Simulation summary

MnCo7 (#225) by HSE => density of states within about 0.2 eV of the Fermi energy 0.351 states/eV per atom, spin polarization near the Fermi level -29.97 %, largest local spin magnetic moment μ_spin 3.780 μ_B
YCo2P2 (#139) by GGA-PBEsol => elastic modulus C13 106.3 GPa, elastic modulus C33 273.1 GPa, elastic modulus C44 126.3 GPa, largest local spin magnetic moment μ_spin 0.594 μ_B, ν_VRH 0.223, polycrystalline longitudinal sound velocity 6.876 km s⁻¹
SrZnCdF6 (#149) by WC => speed of sound (shear waves, polycrystal) 2.193 km s⁻¹, Debye temperature derived from elastic moduli 295.4 K
CdO (#160), +1% [0001] uniaxial strain by HSE => volume per atom 16.4 Å^3/atom [experimental value: unstrained CdO (Fm-3m): volume = 12.94 Å³/atom (diffraction)]